Relaxed structures from a DFT study of Cd on In's site in In2O3 (Ia-3); C2-symmetric In site

They can include metastable forms, forms that only their symmetry keeps from distorting, and reference structures, such as a clean host or a free molecule. Many lattices were held, and may come from another functional.

A supercell with the defect (1 Cd, 31 In and 48 O atoms, charge -1), relaxed in r2SCAN:
80
Lattice="0 0 -10.1756 0 10.1756 0 10.1756 0 0" pbc="T T T"
In 7.628 2.192 -10.171
In 0.005 5.081 -10.174
In 5.084 5.093 -10.169
In 7.624 7.284 -10.175
In 2.545 7.977 -10.165
In 5.084 10.163 -10.165
O 3.742 1.399 -9.279
O 6.517 3.742 -9.208
O 1.432 6.404 -9.212
O 8.714 8.83 -9.207
O 4.164 8.67 -8.896
O 9.208 1.428 -8.832
O 0.972 3.65 -8.832
O 8.839 6.054 -8.752
O 6.075 6.498 -8.822
O 1.288 9.152 -8.803
O 6.446 0.966 -8.749
O 3.744 4.135 -8.749
In 5.082 2.533 -7.976
In 0.001 7.634 -7.983
Cd 2.876 0 -7.632
In 7.977 0 -7.632
In 2.199 5.088 -7.632
In 7.291 5.088 -7.632
In 0.001 2.542 -7.28
In 5.081 7.642 -7.288
O 1.288 1.023 -6.46
O 8.839 4.121 -6.512
O 3.744 6.04 -6.514
O 6.446 9.21 -6.514
O 4.165 1.506 -6.368
O 6.074 3.677 -6.441
O 0.972 6.526 -6.432
O 9.207 8.748 -6.432
O 8.714 1.346 -6.057
O 1.433 3.771 -6.051
O 6.517 6.434 -6.055
O 3.742 8.777 -5.985
In 5.084 0.012 -5.098
In 10.172 0.012 -5.088
In 2.545 2.198 -5.098
In 7.624 2.891 -5.089
In 0.005 5.095 -5.089
In 5.085 5.083 -5.095
In 2.556 7.293 -5.087
In 7.628 7.984 -5.093
O 6.515 1.348 -4.107
O 3.658 3.745 -4.111
O 8.749 6.436 -4.119
O 1.421 8.834 -4.126
O 0.969 1.431 -3.721
O 9.204 3.666 -3.741
O 6.431 4.119 -3.661
O 1.348 6.063 -3.66
O 4.126 6.501 -3.737
O 6.068 8.753 -3.74
O 8.832 9.211 -3.664
O 3.741 0.975 -3.645
In 5.083 2.538 -2.884
In 0.001 7.635 -2.897
In 2.197 0 -2.544
In 7.285 0 -2.544
In 2.893 5.088 -2.544
In 7.976 5.088 -2.544
In 0 2.54 -2.192
In 5.083 7.637 -2.203
O 8.832 0.965 -1.424
O 4.126 3.675 -1.351
O 1.348 4.113 -1.427
O 6.432 6.057 -1.427
O 0.968 8.744 -1.367
O 3.741 9.201 -1.443
O 6.069 1.422 -1.348
O 9.205 6.51 -1.347
O 1.421 1.341 -0.961
O 8.749 3.74 -0.97
O 3.659 6.431 -0.978
O 6.516 8.827 -0.98
In 2.556 2.883 -0.001
In 10.172 10.163 0

A supercell with the defect (1 Cd, 63 In and 96 O atoms, charge -1), relaxed in r2SCAN:
160
Lattice="-10.1756 -10.1756 0 -10.1756 0 -10.1756 0 -10.1756 -10.1756" pbc="T T T"
O -11.646 -11.516 -19.38
O -14.293 -13.835 -19.006
O -16.609 -16.21 -18.924
In -13.062 -15.263 -17.809
In -12.383 -10.176 -17.807
In -15.262 -12.719 -17.462
In -10.178 -7.634 -17.458
O -16.606 -14.286 -16.688
O -13.928 -11.145 -16.689
O -14.277 -16.672 -16.615
O -11.155 -11.605 -16.606
O -8.893 -9.152 -16.634
O -16.19 -18.847 -16.542
O -18.919 -16.578 -16.228
O -13.836 -13.915 -16.233
O -11.646 -8.835 -16.235
In -15.268 -20.339 -15.276
In -12.722 -17.461 -15.266
In -15.266 -15.268 -15.267
In -17.805 -13.062 -15.263
In -12.72 -12.373 -15.264
In -10.183 -10.163 -15.262
In -7.633 -7.977 -15.274
O -13.828 -19.004 -14.286
O -16.694 -16.601 -14.284
O -11.602 -13.918 -14.291
O -8.757 -11.519 -14.289
O -13.845 -8.831 -14.289
O -11.145 -16.688 -13.919
O -16.232 -13.834 -13.924
O -14.293 -11.603 -13.921
O -9.207 -8.746 -13.894
O -11.149 -6.512 -13.917
O -13.92 -16.233 -13.837
O -19.008 -14.289 -13.836
O -8.829 -14.292 -13.837
O -11.522 -11.143 -13.835
O -6.432 -9.202 -13.818
In -15.268 -17.81 -13.066
In -10.175 -12.717 -13.065
In -17.463 -15.263 -12.72
In -12.376 -15.263 -12.72
In -13.065 -10.175 -12.716
In -7.978 -10.173 -12.72
In -2.89 -10.176 -12.723
In -12.377 -5.088 -12.72
In -10.175 -17.81 -12.374
In -15.268 -12.717 -12.373
In -5.089 -12.717 -12.382
In -10.177 -7.632 -12.369
O -11.523 -19.384 -11.604
O -8.828 -16.235 -11.602
O -13.92 -14.294 -11.602
O -16.607 -11.15 -11.621
O -6.436 -11.147 -11.599
O -11.517 -9.207 -11.597
O -8.832 -6.062 -11.603
O -11.145 -13.84 -11.52
O -19.382 -11.605 -11.546
O -9.206 -11.603 -11.517
O -14.284 -8.754 -11.525
O -4.117 -8.748 -11.518
O -6.055 -6.518 -11.515
O -11.149 -3.664 -11.522
O -16.695 -13.927 -11.155
O -13.828 -11.523 -11.153
O -3.67 -11.52 -11.15
O -11.602 -16.609 -11.148
O -6.513 -13.914 -11.144
O -8.747 -8.834 -11.133
O -11.603 -6.434 -11.143
In -7.622 -17.467 -10.176
In -10.173 -15.268 -10.175
In -5.089 -15.263 -10.172
In -12.722 -13.066 -10.173
In -17.809 -12.374 -10.166
In -7.631 -12.376 -10.176
In -15.268 -10.188 -10.163
In -10.173 -10.176 -10.174
In -5.089 -10.176 -10.178
In -12.725 -7.98 -10.172
In -2.544 -7.979 -10.175
In -7.63 -7.289 -10.176
In -10.174 -5.09 -10.176
In -5.091 -5.083 -10.172
In -12.726 -2.889 -10.178
In -10.183 -0.012 -10.177
O -16.609 -8.773 -9.279
O -8.75 -13.917 -9.206
O -11.595 -11.525 -9.207
O -6.515 -8.835 -9.204
O -13.836 -6.43 -9.206
O -3.66 -6.435 -9.207
O -8.743 -3.773 -9.211
O -16.189 -11.681 -8.897
O -9.205 -16.691 -8.832
O -14.277 -13.854 -8.824
O -6.057 -11.603 -8.831
O -11.137 -8.751 -8.83
O -0.979 -8.747 -8.833
O -9.203 -6.524 -8.832
O -6.43 -6.066 -8.751
O -11.52 -4.118 -8.752
O -8.893 -1.024 -8.805
O -11.513 -14.297 -8.749
O -8.828 -11.147 -8.748
O -13.898 -9.209 -8.748
O -3.753 -9.206 -8.75
In -10.174 -12.72 -7.977
In -15.272 -7.642 -7.973
In -5.086 -7.632 -7.977
In -10.178 -2.541 -7.982
In -7.976 -15.262 -7.63
Cd -17.48 -10.176 -7.632
In -12.368 -10.176 -7.632
In -7.285 -10.176 -7.632
In -7.976 -5.09 -7.633
In -2.886 -5.089 -7.63
In -10.174 -7.631 -7.287
In -5.096 -2.534 -7.29
O -13.897 -11.142 -6.515
O -8.828 -9.204 -6.515
O -11.513 -6.055 -6.514
O -1.344 -6.058 -6.512
O -6.434 -4.142 -6.516
O -9.204 -13.827 -6.432
O -11.137 -11.601 -6.433
O -6.058 -8.749 -6.433
O -4.117 -6.516 -6.433
O -9.206 -3.659 -6.432
O -6.515 -11.516 -6.06
O -11.596 -8.827 -6.056
O -8.75 -6.433 -6.057
O -3.661 -3.745 -6.057
O -6.433 -1.403 -5.984
In -10.174 -15.261 -5.088
In -12.725 -12.371 -5.092
In -10.173 -10.175 -5.09
In -5.089 -10.175 -5.085
In -7.631 -7.976 -5.088
In -2.55 -7.287 -5.086
In -10.173 -5.083 -5.089
In -5.089 -5.088 -5.091
In -7.622 -2.884 -5.087
O -8.747 -11.517 -4.13
O -6.513 -6.438 -4.119
O -1.427 -3.742 -4.12
O -11.517 -11.144 -3.666
O -6.436 -9.204 -3.664
O -9.206 -8.747 -3.747
O -3.744 -6.058 -3.662
O -6.054 -3.678 -3.733
O -4.107 -1.421 -3.738
In -10.177 -12.719 -2.894
In -5.089 -7.634 -2.882
In -7.978 -10.179 -2.543
In -7.284 -5.088 -2.544
O -6.053 -6.498 -1.355
O -3.744 -4.117 -1.426
O -8.757 -8.831 -0.974

A supercell with the defect (1 Cd, 31 In and 48 O atoms, charge -1), relaxed in HSE06:
80
Lattice="0 0 -10.1514 0 10.1514 0 10.1514 0 0" pbc="T T T"
In 0.005 5.068 -10.15
In 7.609 2.185 -10.146
In 5.072 5.08 -10.145
In 2.538 7.957 -10.142
In 5.07 10.139 -10.141
O 3.735 1.399 -9.257
O 6.5 3.731 -9.184
O 1.427 6.388 -9.189
O 8.692 8.808 -9.184
O 4.152 8.649 -8.875
O 9.183 1.423 -8.81
O 0.97 3.641 -8.81
O 6.061 6.481 -8.801
O 1.281 9.125 -8.787
O 6.431 0.965 -8.729
O 3.734 4.125 -8.73
O 8.817 6.041 -8.732
In 5.069 2.527 -7.958
In -0.001 7.615 -7.965
Cd 2.864 0 -7.614
In 7.957 0 -7.614
In 2.193 5.076 -7.613
In 7.272 5.076 -7.613
In -0.001 2.537 -7.261
In 5.068 7.624 -7.27
O 8.817 4.111 -6.496
O 3.734 6.027 -6.497
O 6.431 9.186 -6.497
O 1.282 1.027 -6.44
O 4.153 1.503 -6.353
O 6.061 3.67 -6.426
O 0.971 6.51 -6.417
O 9.183 8.729 -6.417
O 8.692 1.344 -6.044
O 1.427 3.763 -6.038
O 6.5 6.42 -6.043
O 3.735 8.753 -5.97
In 5.07 0.013 -5.086
In 10.146 0.013 -5.075
In 2.538 2.194 -5.085
In 7.605 2.886 -5.077
In 0.005 5.083 -5.077
In 5.072 5.071 -5.082
In 2.55 7.274 -5.074
In 7.608 7.966 -5.081
O 6.498 1.346 -4.096
O 3.651 3.737 -4.099
O 8.729 6.422 -4.107
O 1.415 8.813 -4.115
O 0.966 1.427 -3.71
O 9.18 3.659 -3.731
O 6.417 4.108 -3.654
O 1.345 6.05 -3.652
O 4.115 6.484 -3.727
O 6.055 8.733 -3.73
O 8.809 9.187 -3.657
O 3.73 0.975 -3.637
In 5.07 2.532 -2.879
In 0 7.617 -2.891
In 2.189 0 -2.538
In 7.265 0 -2.538
In 2.887 5.076 -2.538
In 7.958 5.076 -2.538
In 0 2.534 -2.185
In 5.07 7.619 -2.197
O 8.809 0.964 -1.419
O 1.345 4.101 -1.423
O 6.417 6.044 -1.422
O 0.966 8.724 -1.365
O 3.73 9.176 -1.44
O 6.056 1.418 -1.346
O 4.114 3.667 -1.349
O 9.181 6.492 -1.345
O 1.415 1.338 -0.96
O 8.729 3.73 -0.969
O 3.651 6.415 -0.977
O 6.498 8.805 -0.98
In 2.55 2.877 -0.001
In 7.605 7.265 0.001
In 10.146 10.138 0

A supercell with the defect (1 Cd, 31 In and 48 O atoms, charge -1), relaxed in PBEsol:
80
Lattice="0 0 -10.1698 0 10.1698 0 10.1698 0 0" pbc="T T T"
In 7.623 2.189 -10.165
In 0.004 5.078 -10.168
In 5.081 5.09 -10.163
In 2.543 7.974 -10.159
In 5.079 10.157 -10.159
In 10.166 10.157 -10.169
O 3.735 1.395 -9.267
O 6.51 3.739 -9.201
O 1.429 6.402 -9.206
O 8.711 8.825 -9.201
O 4.159 8.67 -8.888
O 9.2 1.425 -8.826
O 0.971 3.649 -8.826
O 6.071 6.494 -8.818
O 1.291 9.149 -8.797
O 6.441 0.967 -8.745
O 3.74 4.131 -8.745
O 8.833 6.052 -8.748
In 5.077 2.532 -7.973
In 0.001 7.63 -7.981
Cd 2.875 0.001 -7.628
In 7.973 0 -7.628
In 2.195 5.085 -7.627
In 7.284 5.085 -7.627
In 0.001 2.54 -7.273
In 5.077 7.638 -7.283
O 1.291 1.021 -6.458
O 8.833 4.118 -6.507
O 3.741 6.039 -6.509
O 6.441 9.203 -6.509
O 4.159 1.502 -6.366
O 6.07 3.675 -6.436
O 0.972 6.52 -6.428
O 9.2 8.745 -6.428
O 8.711 1.345 -6.055
O 6.511 6.43 -6.053
O 1.429 3.768 -6.048
O 3.735 8.775 -5.989
In 5.079 0.012 -5.096
In 10.166 0.013 -5.086
In 2.543 2.195 -5.095
In 7.619 2.891 -5.086
In 0.004 5.092 -5.086
In 5.081 5.08 -5.091
In 2.554 7.288 -5.084
In 7.622 7.981 -5.09
O 6.509 1.347 -4.104
O 3.657 3.743 -4.108
O 8.744 6.433 -4.115
O 1.417 8.829 -4.122
O 0.969 1.429 -3.72
O 9.197 3.666 -3.739
O 6.427 4.115 -3.66
O 1.347 6.061 -3.66
O 4.122 6.496 -3.736
O 6.064 8.749 -3.738
O 8.826 9.204 -3.664
O 3.737 0.975 -3.645
In 5.079 2.537 -2.885
In 0 7.631 -2.896
In 2.192 0 -2.542
In 7.278 0 -2.542
In 2.892 5.085 -2.543
In 7.973 5.085 -2.543
In 0 2.539 -2.189
In 5.079 7.633 -2.2
O 8.826 0.965 -1.421
O 1.347 4.109 -1.424
O 6.428 6.054 -1.425
O 0.968 8.74 -1.364
O 3.737 9.195 -1.44
O 6.065 1.419 -1.347
O 4.121 3.674 -1.35
O 9.198 6.505 -1.346
O 1.418 1.34 -0.962
O 8.745 3.738 -0.97
O 3.658 6.427 -0.978
O 6.51 8.822 -0.98
In 2.554 2.883 -0.001
In 7.619 7.278 0.001
